r2SCAN+rVV10 run on SrGa5 [P6/mmm, hexagonal], (11-22) face finished: E_vac − EF = 3.92 eV
r2SCAN run on HfPd [Cmcm, orthorhombic], (010) face finished: E_vac − EF = 4.06 eV
r2SCAN run on columbium (Nb), (211) face finished: E_vac − EF = 3.81 eV [lab value: work function 4.45 eV ((211) face)]
r2SCAN+rVV10 run on Mn2GaC MAX phase, (10-12) face finished: E_vac − EF = 4.29 eV
r2SCAN run on PrRuSi [P4/nmm, tetragonal], (001) face finished: E_vac − EF = 2.50 eV
r2SCAN run on LaCu4Si2 [Cmmm, orthorhombic], (150) face finished: E_vac − EF = 3.92 eV
r2SCAN run on Mo5Ge3 [I4/mcm, tetragonal], (211) face finished: E_vac − EF = 4.55 eV
r2SCAN+rVV10 run on Ti2GaN MAX phase, (10-10) face finished: E_vac − EF = 3.94 eV
r2SCAN run on Sc3Mg2Os [P-3m1, trigonal], (10-12) face finished: E_vac − EF = 3.18 eV
r2SCAN run on CaGaP [Pnma, orthorhombic], (001) face finished: E_vac − EF = 3.98 eV
r2SCAN run on BiInS2 [P21/m, monoclinic], (100) face finished: E_vac − EF = 4.73 eV
PBEsol run on ZrFeP [Pnma, orthorhombic], (210) face, spin polarization neglected finished: E_vac − EF = 4.06 eV